Computed values

CsRbV₂F₁₀ (Pmc2₁) by PBE+U -> lattice constant a 5.802 Å, unit-cell edge length b 8.060 Å, cell length c 10.88 Å
corundum-type In2O3 (R-3c), -1% biaxial strain in the (0001) plane by GGA-PBE -> lattice constant a 5.525 Å, cell length c 14.92 Å, ρ 7.014 g/cm^3, average nearest-neighbor distance 2.149 Å, shortest In–neighbor distance in the first coordination shell 2.149 Å, distance from indium to the furthest atom in its first coordination sphere 2.281 Å; vs experimental value: unstrained In2O3 (corundum type, R-3c): a = 5.49, c = 14.52 Å; unstrained In2O3 (rhombohedral, R-3c): density = 7.31 g/cm³
In₂AlN₃ (P3̄m1) by GGA-PBEsol -> lattice constant a 3.147 Å, cell length c 15.59 Å, ρ 7.416 g/cm^3, average nearest-neighbor distance 2.215 Å
Fe2Co2PtNi (Amm2) by GGA-PBE -> lattice constant a 2.887 Å, unit-cell edge length b 5.652 Å, cell length c 17.89 Å, ρ 11.00 g/cm^3, average nearest-neighbor distance 2.455 Å, shortest Pt–neighbor distance in the first coordination shell 2.653 Å
Pb₂BiNbO₆ (P4/mmm), pressurized to 6 GPa by r²SCAN -> lattice constant a 4.178 Å, cell length c 8.337 Å, ρ 9.270 g/cm^3, average nearest-neighbor distance 2.206 Å, shortest Pb–neighbor distance in the first coordination shell 2.939 Å, distance from lead to the furthest atom in its first coordination sphere 2.963 Å
ZnWO₄ (P2/c), (001) in-plane biaxial strain of -0.5% by GGA-PBE -> lattice constant a 4.715 Å, unit-cell edge length b 5.790 Å, cell length c 4.998 Å, ρ 7.625 g/cm^3, average nearest-neighbor distance 1.892 Å, shortest W–neighbor distance in the first coordination shell 1.812 Å; vs experimental value: ZnWO4 (P2/c): a = 4.689 Å (single crystal, 293 K, single-crystal X-ray diffraction, on the paper's own axes); unstrained ZnWO4 (P2/c): density = 7.87 g/cm³
Ni4PbO8 (R-3m) by PBE+U -> lattice constant a 5.793 Å, cell length c 17.37 Å
Au₂AlPbO₄ (P6̄m2), (0001) in-plane biaxial strain of +1% by GGA-PBE -> lattice constant a 3.216 Å, cell length c 25.72 Å, ρ 9.979 g/cm^3, average nearest-neighbor distance 2.082 Å, shortest Al–neighbor distance in the first coordination shell 2.050 Å, distance from aluminum to the furthest atom in its first coordination sphere 2.051 Å
CaY (Pm3̄m) by GGA-PBE -> lattice constant a 4.148 Å, ρ 3.000 g/cm^3, average nearest-neighbor distance 3.593 Å, shortest Ca–neighbor distance in the first coordination shell 3.593 Å, distance from calcium to the furthest atom in its first coordination sphere 3.593 Å
Cu₃In₂AlO₆ (C2/m) by GGA-PBE -> lattice constant a 15.04 Å, unit-cell edge length b 3.178 Å, cell length c 6.815 Å, ρ 5.844 g/cm^3, average nearest-neighbor distance 1.922 Å, ∠(a, c) of the conventional cell 108.6 °
WZrS₄, two-dimensional structure by GGA-PBE -> lattice constant a 3.337 Å, unit-cell edge length b 5.924 Å, average nearest-neighbor distance 2.459 Å, z_max − z_min of the atomic positions 3.209 Å, shortest S–neighbor distance in the first coordination shell 2.442 Å, distance from sulfur to the furthest atom in its first coordination sphere 2.626 Å
TiGeO₄ (F4̄3m) by GGA-PBE -> lattice constant a 8.220 Å, ρ 2.207 g/cm^3, average nearest-neighbor distance 1.761 Å
FeB-type YNi (Pnma), pressurized to 2.5 GPa by GGA-PBEsol -> lattice constant a 6.905 Å, unit-cell edge length b 4.091 Å, cell length c 5.314 Å, ρ 6.531 g/cm^3, average nearest-neighbor distance 2.648 Å, shortest Y–neighbor distance in the first coordination shell 2.801 Å; vs experimental value: YNi (Pnma): a = 7.12 Å (single crystal, single-crystal rotation and Weissenberg X-ray photographs, on the paper's own axes)
Ti2NbW3Al10 (P4mm), -1.5% biaxial strain in the (110) plane by DFT-LDA -> lattice constant a 3.805 Å, cell length c 16.14 Å, ρ 7.176 g/cm^3, average nearest-neighbor distance 2.662 Å, shortest Ti–neighbor distance in the first coordination shell 2.661 Å, distance from titanium to the furthest atom in its first coordination sphere 2.764 Å
Mo₂Co₂Ni (I4/mmm), (110) in-plane biaxial strain of +0.75% by GGA-PBEsol -> lattice constant a 2.595 Å, cell length c 18.39 Å, ρ 9.883 g/cm^3, average nearest-neighbor distance 2.491 Å, shortest Mo–neighbor distance in the first coordination shell 2.582 Å, distance from molybdenum to the furthest atom in its first coordination sphere 2.606 Å
ZrI4 (C2/c), -0.75% biaxial strain in the (001) plane by PBE+D3(BJ) -> lattice constant a 13.39 Å, unit-cell edge length b 8.200 Å, cell length c 7.068 Å, ρ 5.125 g/cm^3, average nearest-neighbor distance 2.779 Å, shortest Zr–neighbor distance in the first coordination shell 2.711 Å; vs experimental value: unstrained ZrI4 (phase not stated): density = 4.85 g/cm³ (cubic)
TaTiS₃Te (P3m1), pressurized to 0.5 GPa by r²SCAN+D3(BJ) -> lattice constant a 3.448 Å, cell length c 12.32 Å, ρ 5.924 g/cm^3, average nearest-neighbor distance 2.492 Å, ⟨dNN⟩ (Ti site, 3-fold coordination) 2.373 Å
HfVN₂ (P4/mmm), NM calculation by GGA-PBEsol -> lattice constant a 3.059 Å, cell length c 4.317 Å, ρ 10.58 g/cm^3, average nearest-neighbor distance 2.158 Å
β-Ga2O3 (C2/m), +1% biaxial strain in the (001) plane by GGA-PBE -> lattice constant a 12.59 Å, unit-cell edge length b 3.119 Å, cell length c 5.854 Å, ρ 5.577 g/cm^3, average nearest-neighbor distance 1.894 Å, shortest Ga–neighbor distance in the first coordination shell 1.861 Å; vs experimental value: Ga2O3 (C2/m): a = 4.982, c = 13.433 Å (298 K, on the paper's own axes); unstrained Ga2O3 (β, C2/m): density = 5.88 g/cm³ (X-ray density)
Sr₂HoVO₆ (Fm3̄m) by PBE+U -> lattice constant a 8.189 Å
Na₂LiNi₃O₆ (P1̄), (010) in-plane biaxial strain of -4.5% by GGA-PBEsol -> lattice constant a 2.850 Å, unit-cell edge length b 6.247 Å, cell length c 6.316 Å, ρ 5.077 g/cm^3, average nearest-neighbor distance 1.928 Å, shortest Na–neighbor distance in the first coordination shell 2.122 Å
Ba₂Ge (Pnma), uniaxial strain ∥ [100]: +1% by GGA-PBE -> lattice constant a 8.657 Å, unit-cell edge length b 5.452 Å, cell length c 10.18 Å, ρ 4.801 g/cm^3, average nearest-neighbor distance 3.362 Å, shortest Ba–neighbor distance in the first coordination shell 3.344 Å; vs experimental value: Ba2Ge (Pnma): a = 8.38, b = 5.48, c = 10.04 Å (diffraction, on the paper's own axes)
HfZr₂TiO₈ (C222), (001) in-plane biaxial strain of +1% by r²SCAN -> lattice constant a 5.630 Å, unit-cell edge length b 10.52 Å, cell length c 5.513 Å, ρ 5.462 g/cm^3, average nearest-neighbor distance 2.015 Å, shortest Ti–neighbor distance in the first coordination shell 1.968 Å
W₄S₇Se (P3m1) by PBE+D3(BJ) -> lattice constant a 3.168 Å, cell length c 24.41 Å, ρ 8.130 g/cm^3, average nearest-neighbor distance 2.419 Å, shortest Se–neighbor distance in the first coordination shell 2.522 Å, distance from selenium to the furthest atom in its first coordination sphere 2.522 Å